First-principles data

MACE-MPA-0 (machine-learned potential) predicts that RbCuO in I4/mmm has an energy of formation of -1.0 eV/atom.
HISS gives ZnCdAl4O8 in C2/m a mean electron mass of 0.36 m_e.
r2SCAN gives ordered Ga0.5Al0.5As0.5Sb0.5 in P3m1, trigonal (under biaxial strain of -2.4% in the (0001) plane) a calculated smallest direct gap of 0.840 eV.
r2SCAN gives NaAlSe2 in I-42d a density of 3.298 g/cm³, a mean distance to the nearest neighbour of 2.517 Å, a lattice constant a of 6.598 Å, a lattice constant c of 9.616 Å and a mean distance from the Na site to its 4 nearest neighbours of 2.897 Å.
PET-OMat-S (machine-learned potential) gives Mn3Si in Pm-3n, cubic a volume of 11 Å³/atom. When Mn3Si (Fm-3m) is measured, the volume is 11.67 Å³/atom (diffraction).
PET-MAD-S 1.6 (machine-learned potential) gives In2Al2AsBi3 in R3m, rhombohedral an elastic constant C44 of 20.16 GPa, a Poisson's ratio (Hill average) of 0.283, a longitudinal speed of sound in a polycrystal of 3.438 km/s, a transverse speed of sound in a polycrystal of 1.890 km/s and an elastic Debye temperature of 196.2 K.
PBEsol predicts that Sc3ZrCu2 in P4/mmm has an elastic constant C33 of 129.2 GPa, an elastic constant C44 of 55.87 GPa, a Poisson's ratio (Hill average) of 0.285, a longitudinal speed of sound in a polycrystal of 5.274 km/s, a transverse speed of sound in a polycrystal of 2.890 km/s and an elastic Debye temperature of 362.4 K.
PBEsol predicts that CuAu-ordered Al0.5Ga0.5N in P-4m2, tetragonal has a shear modulus (Hill average) of 112.1 GPa, a Young's modulus (Hill average) of 282.3 GPa, a highest zone-centre vibration of the computed cell of 700.6 cm⁻¹, an energy of mixing from GaN and AlN in the F-43m structure of 1.487 meV/atom, a Poisson's ratio (Hill average) of 0.259 and a longitudinal speed of sound in a polycrystal of 8.526 km/s.